Calculated properties

* NbMoReS₆ in Cm, 2D slab, 3 layers: r2SCAN+D3(BJ)-ATM hole mass (harmonic mean over directions) 1.129 m_e
* CaPbTi₂O₆ in Pmm2: r2SCAN (remark: doubtful) hole mass (harmonic mean over directions) 1.401 m_e
* Ca₂MgCdF₈ in Pmm2: PBEsol (remark: doubtful) hole mass (harmonic mean over directions) 3.295 m_e
* GeBi₂Te₄ in R3̄m, 2D slab, 1 layer: r2SCAN+rVV10 hole mass (harmonic mean over directions) 0.684 m_e
* Na2Bi2SO3 in Imm2: mBJ (remark: doubtful) hole mass (harmonic mean over directions) 0.797 m_e
* Mg₂SnSiN₄ in I4̄: LDA hole mass (harmonic mean over directions) 1.046 m_e
* ordered In₀.₅Ga₀.₅S in P6₃mc, 2D slab, 2 layers: rVV10 (remark: doubtful) hole mass (harmonic mean over directions) 3.066 m_e
* BaSrZrTiO₆ in Pmmm: optB88-vdW+U hole mass (harmonic mean over directions) 1.299 m_e
* InAl5N6 in C2/m: BLYP (remark: doubtful) hole mass (harmonic mean over directions) 1.129 m_e
* ordered SiSe₀.₅S₁.₅ in Cm: PBE+D3(BJ) hole mass (harmonic mean over directions) 1.563 m_e, highest zone-centre vibration of the computed cell 592.9 cm⁻¹, energy of mixing from SiSe2 and SiS2 in the C2/c structure 3.694 meV/atom
* WS₂ (tungsten disulfide) in P6₃/mmc: PBE hole mass (harmonic mean over directions) 0.628 m_e [observed: WS2 (single layer, P63/mmc): hole mass 0.39 m_e (monolayer, film, 300 K, parabolic fit of ARPES bands)]
* InBN₂ in P3m1: PBE hole mass (harmonic mean over directions) 0.346 m_e, highest zone-centre vibration of the computed cell 1122 cm⁻¹
* B₂NP in R3m: PBE (remark: doubtful: the gap is so narrow that the bands may be inverted) hole mass (harmonic mean over directions) 0.302 m_e
* InAlS₃ in Cm, 2D slab, 1 layer: PBE+D3 hole mass (harmonic mean over directions) 0.535 m_e
* ordered LiI₀.₇₅Cl₀.₂₅ in Pm3̄m: rSCAN (remark: doubtful) hole mass (harmonic mean over directions) 0.967 m_e
* K₂ZnS₂O₆ in R3̄m: PW91 hole mass (harmonic mean over directions) 6.914 m_e
* GaVC₂ in R3m: PBEsol hole mass (harmonic mean over directions) 0.880 m_e
* Cu₂InGaO₄ in P3̄m1: PBE (remark: doubtful) hole mass (harmonic mean over directions) 3.073 m_e
* HfCl₄ (hafnium tetrachloride) in P2/c: PBE+D3(BJ) (remark: doubtful) hole mass (harmonic mean over directions) 1.754 m_e
* ordered Sn₀.₅Ge₂.₅N₄ in I4̄: PBEsol (remark: doubtful) hole mass (harmonic mean over directions) 1.572 m_e
* Ga₂AlInO₆ in R3: PBEsol hole mass (harmonic mean over directions) 1.615 m_e, energy of mixing from GaAlO3 and GaInO3 in the R32 structure 3.804 meV/atom
* ordered ZnS₀.₈Te₀.₂ in I4̄m2: LDA hole mass (harmonic mean over directions) 0.444 m_e, shear modulus (Hill average) 33.81 GPa, Young's modulus (Hill average) 88.65 GPa, elastic constant C11 135.5 GPa, elastic constant C12 37.28 GPa
* cubic perovskite KZnF3 in Pm-3m: PBE (remark: doubtful) hole mass (harmonic mean over directions) 1.146 m_e
* LaYAl2O6 in R32: PBE (remark: doubtful) hole mass (harmonic mean over directions) 1.010 m_e
* BaPbCaWO₆ in I4̄: vdW-DF2 (remark: doubtful) hole mass (harmonic mean over directions) 2.866 m_e
* Hf₂SnGeO₈ in Immm: LDA hole mass (harmonic mean over directions) 1.605 m_e, shear modulus (Hill average) 104.8 GPa, Young's modulus (Hill average) 273.2 GPa, highest zone-centre vibration of the computed cell 804.4 cm⁻¹, energy of mixing from HfGeO4 and HfSnO4 in the Cmmm structure 3.700 meV/atom, Poisson's ratio (Hill average) 0.303
* LiBaGaP₂ in I4̄m2: r2SCAN hole mass (harmonic mean over directions) 0.316 m_e
* NaBiS₂ (sodium bismuth sulfide) in I4₁/amd: PBE hole mass (harmonic mean over directions) 0.155 m_e
* ordered InTe₀.₅Se₀.₅ in R3m, 2D slab, 1 layer: PBE+D4 hole mass (harmonic mean over directions) 0.224 m_e
* ordered Si₁.₅Ge₁.₅N₄ in R3̄m: PBEsol hole mass (harmonic mean over directions) 0.833 m_e, energy of mixing from Si3N4 and Ge3N4 in the Fd-3m structure -27.80 meV/atom
* γ-indium monoselenide, 2D slab, 1 layer: PBE+D3(BJ) hole mass (harmonic mean over directions) 3.671 m_e
* MgCdZn₂O₄ in Cm: PBE hole mass (harmonic mean over directions) 0.587 m_e, shear modulus (Hill average) 32.94 GPa, Young's modulus (Hill average) 90.06 GPa